[DFT (PBE)] ilmenite-type ZnSnO3 (space group R-3) (remark: without LO-TO splitting): highest Γ-point phonon frequency = 584 cm^-1
[DFT (PBE)] HfTiSi2 (space group Pmc2_1), +1% biaxial strain in the (001) plane: mean atomic volume = 16.3 Å3/atom
[PBEsol+U] Mg3Cu2O5 (space group I4/mmm): mean atomic volume = 9.1 Å3/atom
[DFT (PBE)] HgMg3S4 (space group Pm), at 4.5 GPa: CBM effective mass = 0.23 m_0
[PW91] B2 NiMn: magnetic moment = 2.18 Bohr magnetons per atom
[DFT (PBEsol)] Sr3O2Te (space group P-3m1): ρ = 5.274 g/cc, mean NN distance = 2.743 Å, a-axis lattice constant = 3.923 Å, lattice constant c = 9.982 Å, average nearest-neighbor distance at the 6-coordinate Te site = 3.151 Å
[PBE+D3(BJ)] TaSSe (space group P-6m2), on the lattice of ReSSe: average DOS within approximately ±0.2 eV of the Fermi level = 0.962 states/eV per atom
[DFT (PBE)] wurtzite AlSb: C33 = 105.5 GPa, C44 = 23.12 GPa, Poisson's ratio νH in the Hill approximation = 0.260, empirically estimated Vickers hardness = 4.302 GPa, polycrystalline longitudinal sound velocity = 4.623 km s⁻¹, polycrystalline transverse sound velocity = 2.632 km s⁻¹ [experiment: AlSb (F-43m): Poisson's ratio = 0.268 (isotropic average of measured elastic constants), longitudinal speed of sound = 4.85 km/s (298 K), transverse speed of sound = 2.84 km/s; AlSb (zincblende, F-43m): Knoop hardness = 413 kgf/mm² (300 K)]
[DFT (PBEsol)] BaSnCO (space group P3m1), at 1 GPa: mean atomic volume = 20.0 Å3/atom
[HSE06@PBE] InBiSb4Se6Te3, sheet, +2.4% biaxial strain in its plane (remark: doubtful): valence band maximum below the vacuum level = 5.70 eV
[r2SCAN+D3(BJ)] wurtzite InAs: mean atomic volume = 28.0 Å3/atom [experiment: InAs (F-43m): volume = 27.79 Å³/atom (diffraction)]
[PBE+D3(BJ)] W3MoS8 (space group P-6m2), -4.5% biaxial strain in the (0001) plane: a-axis lattice constant = 3.010 Å, lattice constant c = 24.61 Å, ρ = 7.771 g/cc, mean NN distance = 2.380 Å, distance from molybdenum to the closest atom in its first coordination shell = 2.372 Å, largest Mo–ligand distance in the first coordination shell = 2.372 Å